Calculated properties

| Crystal | Space group | System | Theory | Result | expt. |
|---|---|---|---|---|---|
| TiNBr | Cmmm, #65 | at a pressure of 6 GPa | GGA-PBE | volume 15.6 Å³ per atom | TiNBr (Pmmn) at ambient pressure: volume = 18.26 Å³/atom (diffraction) |
| MoWTe4 | P-6m2 | - | revTPSS | calculated band gap 0.75 eV | - |
| IrPtSi$_2$ | Pmn2$_1$, #31 | +1% uniaxial deformation along [100], cell otherwise fixed | r²SCAN | mean distance to the nearest neighbour 2.403 Å; shortest distance from Pt to its first shell of neighbours 2.402 Å; longest distance from Pt to its first shell of neighbours 3.023 Å | - |
| CdZn3S3Se | P3m1 | +4.5% biaxial strain in the (0001) plane, other dimensions held | Stillinger-Weber (force field) | energy relative to the unstrained cell 48.44 meV/atom; mean in-plane stress, positive in tension 7.402 GPa | - |